We ran SevenNet-l3i5 (machine-learned potential) on CoNiSi4 (space group R-3m) (-0.5% biaxial strain in the (10-10) plane) and found that its cell volume per atom is 12.9 Å³ per atom. We ran PET-OMat-S (machine-learned potential) on Ag₄AuNiSn₂ (space group P4̄m2) and found that its bulk modulus B is 83 GPa. When Li2Fe3NbO8 (space group Cc) is calculated with PBE+U, the magnetic moment per atom is 0.00 μB/atom. We ran PET-OMat-S (machine-learned potential) on chalcopyrite cadmium tin arsenide (space group I4̄2d) (remark: without LO-TO splitting) and found that its ω_max(Γ) is 211 1/cm. When LiPb2LaTi4O12 (space group I4/mmm) is calculated with DFT-LDA (remark: without LO-TO splitting), the ω_max(Γ) is 857 1/cm. We ran DFT (PBE) on CoCuAl₂ (space group P4/mmm) (under uniaxial strain of +0.75% in the [100] direction) and found that its computed bandgap is 0.00 eV. Experimentally, FeP (Pnma) has an ordered moment of 0.4 μB (for Fe, roughly, by neutron diffraction). When MnP-type FeP (space group Pnma) is calculated with PBE+D2, the largest atomic spin magnetic moment is 0.611 Bohr magnetons. We ran DFT (PBEsol) on Cu₂NiSn (space group Amm2) (+2% equibiaxial strain in (001)) and found that its longest Cu bond length in the first coordination shell is 3.010 Å and its lattice strain perpendicular to the (001) planes is -2.060 %. We ran PBE0 on PbCd₅S₂Se₄ (space group Cm) (under uniaxial strain of -0.75% in the [010] direction) and found that its computed minimum direct band gap is 2.865 eV. When ordered Al₀.₇₅In₀.₂₅ (space group Pm3̄m) (+1.5% biaxial strain in (111), no Poisson relaxation) is calculated with MACE-MPA-0 (machine-learned potential), the E_strain is 2.769 meV/atom and the mean biaxial stress (tension positive) is 1.481 GPa. When Mn₆CoHgO₁₂ (space group R3̄) is calculated with PBE+U, the cell volume per atom is 10.5 Å³ per atom. We ran DFT (PBEsol) on ordered Cd₀.₅Hg₀.₅S (space group Pmn2₁) and found that its computed bandgap is 0.21 eV.